First-principles data

1. MoN [P-6m2], no spin: r2SCAN modulus of elasticity in shear 220 GPa, Young's modulus (Y) 550 GPa; vs lab value: MoN (P63mc): shear modulus = 190 GPa (ultrasonic sound velocities)
2. GaMnOs2 [No. 225]: r2SCAN modulus of elasticity in shear 149 GPa, Young's modulus (Y) 377 GPa
3. GdBe4B [P6/mmm]: r2SCAN modulus of elasticity in shear 103.5 GPa, Young's modulus (Y) 237 GPa
4. LuZrHgGa2 [Cmmm]: r2SCAN modulus of elasticity in shear 54 GPa, Young's modulus (Y) 138 GPa
5. Cl2F2Ti [No. 12]: r2SCAN+rVV10 modulus of elasticity in shear 14 GPa, Young's modulus (Y) 34 GPa
6. CNTi2 [No. 141], NM calculation: r2SCAN modulus of elasticity in shear 213 GPa, Young's modulus (Y) 510 GPa; vs lab value: CNTi2 (alloy, Fm-3m): Young's modulus = 430 GPa (sound velocity)
7. CuLi2Pt3 [No. 194]: r2SCAN modulus of elasticity in shear 63 GPa, Young's modulus (Y) 165 GPa
8. AuGa4Pd [No. 166]: r2SCAN modulus of elasticity in shear 17 GPa, Young's modulus (Y) 48 GPa
9. HLaOsP [No. 129]: r2SCAN modulus of elasticity in shear 73 GPa, Young's modulus (Y) 178 GPa
10. V2FeBe3 [P63/mmc], no spin: r2SCAN modulus of elasticity in shear 116 GPa, Young's modulus (Y) 288 GPa
11. GeRu3V4 [No. 229]: r2SCAN modulus of elasticity in shear 91 GPa, Young's modulus (Y) 239 GPa
12. Na4S4Ti [No. 114]: r2SCAN+rVV10 modulus of elasticity in shear 6.5 GPa, Young's modulus (Y) 18 GPa
13. AlNi6Se2 [No. 119]: PBE modulus of elasticity in shear 40 GPa, Young's modulus (Y) 109 GPa
14. AlBBe2 [No. 63]: r2SCAN modulus of elasticity in shear 109 GPa, Young's modulus (Y) 257 GPa
15. Ir2Zn3Sn [Cmcm]: r2SCAN modulus of elasticity in shear 53 GPa, Young's modulus (Y) 134 GPa
16. CuO6Rh2 [No. 58]: r2SCAN modulus of elasticity in shear 91 GPa, Young's modulus (Y) 237 GPa